DFT results

Formula, Space group, Theory, V/N [A^3/atom], lab value
monoclinic Cu1 Na2 O4 Pd2, No. 8, r²SCAN, 11.8, -
orthorhombic Co1 K2 S2, No. 72, PBE, 25.9, -
rhombohedral Ca7 Sb2 Si2, No. 166, r²SCAN, 32.2, -
orthorhombic Cr1 Cs2 O3, No. 63, r²SCAN, 22.4, -
cubic Cu1 S8 V4, No. 216, r²SCAN, 17.4, -
P, Pm-3m, optB86b-vdW, 14.7, "P (Cmce): volume 19.03 Å³/atom (293 K, diffraction)"
perovskite KVF3, Pm-3m, r2SCAN+U, 14.2, volume 14.10 Å³/atom (diffraction)
tetragonal Br7 Cs3 Sn2, No. 139, HSEsol, 40.4, -
Mn3IrN, P-4m2, PBE, 11.5, Mn3IrN (Pm-3m): volume 11.98 Å³/atom (diffraction)
ThScPd, Pnma, r²SCAN, 24.1, -
hexagonal La3 Sb2 Te3, No. 193, PBE, 32.5, -
rhombohedral Mn1 V3 Zr2, No. 166, r²SCAN, 16.7, -
orthorhombic Cd2 Cs5 Tl11, No. 38, r²SCAN, 39.1, -
hexagonal CuBr (copper(I) bromide), No. 194, r2SCAN+rVV10, 21.3, CuBr (F-43m): volume 23.09 Å³/atom (diffraction)
monoclinic LiBO2 (lithium metaborate), No. 14, r²SCAN, 9.2, volume 9.26 Å³/atom (diffraction)
Na2Be5As4, Imm2, PBE, 16.6, -
beta-silver bismuth selenide, -, r2SCAN+rVV10, 24.4, volume 24.77 Å³/atom (diffraction)
hexagonal Be2 Ni3 Y1, No. 191, r²SCAN, 12.2, -
tetragonal Ag1 F8 Mo1, No. 119, HSE06, 14.6, -
NaBiF6, Fm-3m, r²SCAN, 19.4, NaBiF6 (R-3): volume 16.36 Å³/atom (diffraction)
tetragonal Ca2 K1 Pt2, No. 139, r²SCAN, 27.9, -
monoclinic Mg2 O3 V1, No. 12, r²SCAN, 9.5, -
TmNi2Si2, I4/mmm, PBE, 14.7, -
tetragonal Cu1 Gd1 I5 Li1, No. 82, r²SCAN, 36.3, -
tetragonal MgIn2Te4 (magnesium indium telluride), No. 82, r2SCANh, 36.0, -
tetragonal LiAuF4 (lithium tetrafluoroaurate), No. 140, r²SCAN, 12.3, LiAuF4 (C2/c): volume 12.22 Å³/atom (diffraction)
K2MgHfS4, P2/m, r2SCAN+rVV10, 22.5, -
trigonal S1 Se1 Zr1, No. 164, r2SCAN+rVV10, 24.2, -
hexagonal Cs3 S1 Se2, No. 189, r2SCAN+rVV10, 41.7, -
cubic Ba2 Hf1 O6 U1, No. 225, r²SCAN, 16.1, -
monoclinic As1 Be1 O6 V1, No. 9, r²SCAN, 13.0, -
tetragonal NaBF4 (sodium fluoroborate), No. 121, PBE, 12.7, NaBF4 (Cmcm): volume 12.11 Å³/atom (diffraction)